{"formula": "inverse spinel Fe2NiO4", "sg": "Imma", "case": "Co replacing Ni, 1 out of 4", "xc": "B1WC", "remark": "doubtful", "computed widest DOS gap near the Fermi level EF [eV]": 0.538, "computed energy of the lowest unoccupied state relative to the highest occupied state [eV]": 0.000, "net μ_spin per cell [μB]": 35, "maximum atom-resolved spin moment [μB]": 4.103}
{"formula": "GeSSe3Sn", "sg": "P3m1", "case": "Sb replacing Sn (next to 3 S and 3 Se), dopant: Sb, 16.7%", "xc": "HSE06+D3(BJ)", "computed widest DOS gap near the Fermi level EF [eV]": 0.238, "computed energy of the lowest unoccupied state relative to the highest occupied state [eV]": 0.000}
{"formula": "ilmenite-type GeMgO3", "sg": "R-3", "case": "Ru replacing Mg, 1 out of 8", "experiment": "undoped GeMgO3 (Pbca): optical gap 5.68 eV (polycrystal, 295 K, diffuse reflectance)", "xc": "DFT-HSE06", "computed widest DOS gap near the Fermi level EF [eV]": 2.977, "computed energy of the lowest unoccupied state relative to the highest occupied state [eV]": 2.977}
{"formula": "Cl6K3Y", "sg": "R-3", "xc": "PBEsol0", "computed widest DOS gap near the Fermi level EF [eV]": 7.397, "computed energy of the lowest unoccupied state relative to the highest occupied state [eV]": 7.397}
{"formula": "hafnon (HfO4Si)", "case": "Sn replacing Hf, 1 out of 6", "experiment": "undoped HfO4Si (amorphous): band gap 6.0 eV", "xc": "mBJ", "computed widest DOS gap near the Fermi level EF [eV]": 5.030, "computed energy of the lowest unoccupied state relative to the highest occupied state [eV]": 5.030}
{"formula": "Ba2CuO6W", "sg": "I4/mmm", "case": "neutral F in an interstitial position, periodic cell with 30 atoms", "xc": "DFT-HSE06", "remark": "doubtful", "computed widest DOS gap near the Fermi level EF [eV]": 1.909}
{"formula": "LiFeCl4", "sg": "I-4", "case": "Cd substituting for Li, 1 in 5", "xc": "DFT-PBEsol", "computed widest DOS gap near the Fermi level EF [eV]": 1.167, "computed energy of the lowest unoccupied state relative to the highest occupied state [eV]": 0.000}
{"formula": "chalcopyrite BCuS2", "case": "Te replacing B, 1 out of 8", "experiment": "undoped BCuS2 (I-42d): band gap 3.61 eV (powder, UV-Vis diffuse reflectance)", "xc": "DFT-PBEsol", "computed widest DOS gap near the Fermi level EF [eV]": 0.457, "computed energy of the lowest unoccupied state relative to the highest occupied state [eV]": 0.000}
{"formula": "Sr4IrO6", "sg": "R-3c", "case": "Pb substituting for Ir, 1 in 4", "xc": "DFT-HSE06", "remark": "doubtful", "computed widest DOS gap near the Fermi level EF [eV]": 1.091}
{"formula": "Al2GaInS6", "sg": "R3", "case": "Hg replacing Al (site 1 of 2), 1 out of 6", "xc": "DFT-HSE06", "remark": "doubtful: a hybrid seldom loses a moment, so this one has probably kept a false state from its start", "computed widest DOS gap near the Fermi level EF [eV]": 2.069, "computed energy of the lowest unoccupied state relative to the highest occupied state [eV]": 0.000, "net μ_spin per cell [μB]": 0.000, "maximum atom-resolved spin moment [μB]": 0.000}
{"formula": "HgO", "sg": "P3221", "experiment": "HgO (montroydite, Pnma): band gap 1.9 eV", "xc": "rVV10", "computed widest DOS gap near the Fermi level EF [eV]": 1.095, "computed energy of the lowest unoccupied state relative to the highest occupied state [eV]": 1.095}
{"formula": "Ga5InS2Te4", "sg": "Cm", "xc": "HSE06+D3(BJ)", "computed widest DOS gap near the Fermi level EF [eV]": 1.442, "computed energy of the lowest unoccupied state relative to the highest occupied state [eV]": 1.442}
{"formula": "Cd3MgSeTe3", "sg": "Amm2", "case": "neutral Te vacancy defect (next to 3 Cd and 1 Mg), periodic cell with 32 atoms", "xc": "DFT-HSE06", "computed widest DOS gap near the Fermi level EF [eV]": 1.640, "computed energy of the lowest unoccupied state relative to the highest occupied state [eV]": 1.640}
{"formula": "AgCNO", "sg": "P2_1/m", "case": "neutral C vacancy defect, periodic cell with 32 atoms", "xc": "DD-r2SCANH", "remark": "doubtful", "computed widest DOS gap near the Fermi level EF [eV]": 2.931}
{"formula": "NbRb3Se3Te", "sg": "R3m", "case": "neutral Nb on the Te site, periodic cell with 32 atoms", "xc": "GW (G0W0@r2SCAN)", "computed widest DOS gap near the Fermi level EF [eV]": 1.766, "computed energy of the lowest unoccupied state relative to the highest occupied state [eV]": 1.766}
{"formula": "Sr2Ta2O7", "sg": "Cmcm", "case": "Br substituting for O (site 4 of 5), 1 in 28", "experiment": "undoped Sr2Ta2O7 (Cmcm): band gap 4.6 eV (powder)", "xc": "MS1", "computed widest DOS gap near the Fermi level EF [eV]": 3.342, "computed energy of the lowest unoccupied state relative to the highest occupied state [eV]": 0.000}